DFT results

When WAs in No. 186 is calculated with r2SCAN, the average DOS within approximately ±0.2 eV of the Fermi level is 0.904 states/eV per atom.

We ran PBE on LiC6 in No. 191 ((0001)-plane biaxial strain: +3%) and found that its average DOS within approximately ±0.2 eV of the Fermi level is 0.174 states/eV per atom, its ΔE vs. the undeformed cell is 46.23 meV/atom and its mean in-plane stress σ∥ (positive = tensile) is 27.40 GPa.

We ran PBEsol on A15 Nb3Ga in No. 223 and found that its average DOS within approximately ±0.2 eV of the Fermi level is 1.491 states/eV per atom.

We ran PBEsol on EuPtGe3 in No. 107 (remark: doubtful) and found that its average DOS within approximately ±0.2 eV of the Fermi level is 0.602 states/eV per atom and its spin polarization near the Fermi level is 44.19 %.

We ran PBE on CoPd in No. 12 ((100)-plane biaxial strain: +0.5%) and found that its average DOS within approximately ±0.2 eV of the Fermi level is 1.195 states/eV per atom, its ⟨vF⟩ is 2.635 10⁵ m/s, its spin polarization near the Fermi level is -78.20 %, its largest on-site spin moment is 1.974 μ_B, its ΔE vs. the undeformed cell is 0.749 meV/atom and its mean in-plane stress σ∥ (positive = tensile) is 1.631 GPa. In experiments on unstrained Co0.5Pd0.5 (alloy, Fm-3m), the ordered moment is 1.97 μB (for Co, magnetic diffuse neutron scattering).

We ran LDA on SrSbP in No. 129 ((001)-plane biaxial strain: +2.4%) (remark: doubtful: the k-mesh, or the interpolation on it, may be too coarse) and found that its average DOS within approximately ±0.2 eV of the Fermi level is 0.111 states/eV per atom.

We ran PBEsol on BaNbS3 in No. 194 and found that its average DOS within approximately ±0.2 eV of the Fermi level is 0.333 states/eV per atom.

When MoPt2Ni2Si4 in P3m1 is calculated with rSCAN, the average DOS within approximately ±0.2 eV of the Fermi level is 0.625 states/eV per atom.

We ran optB86b-vdW on VTa2Si6 in No. 69 and found that its average DOS within approximately ±0.2 eV of the Fermi level is 0.340 states/eV per atom.

We ran r2SCAN+D3(BJ) on NbPtTe4 in No. 10 (3 GPa) and found that its average DOS within approximately ±0.2 eV of the Fermi level is 0.606 states/eV per atom.

When Zr4NbN5 in No. 71 is calculated with r2SCAN+rVV10, the average DOS within approximately ±0.2 eV of the Fermi level is 0.361 states/eV per atom.

We ran r2SCAN on Ta2NbWRu4 in P4mm (at 8 GPa) and found that its average DOS within approximately ±0.2 eV of the Fermi level is 0.840 states/eV per atom.

We ran PBE on TiNbCo4 in No. 216 ((110)-plane biaxial strain: +3%) and found that its average DOS within approximately ±0.2 eV of the Fermi level is 1.610 states/eV per atom.

When SbNbCl8 in No. 12 (2 GPa) is calculated with PBE+D3(BJ), the average DOS within approximately ±0.2 eV of the Fermi level is 0.300 states/eV per atom.

When Co3NiGe4 in No. 146 ((0001)-plane biaxial strain: -0.8%) is calculated with PBEsol (remark: doubtful: the k-mesh, or the interpolation on it, may be too coarse), the average DOS within approximately ±0.2 eV of the Fermi level is 0.437 states/eV per atom.

When La2RuAlO6 in No. 225 is calculated with PBE, the average DOS within approximately ±0.2 eV of the Fermi level is 0.422 states/eV per atom.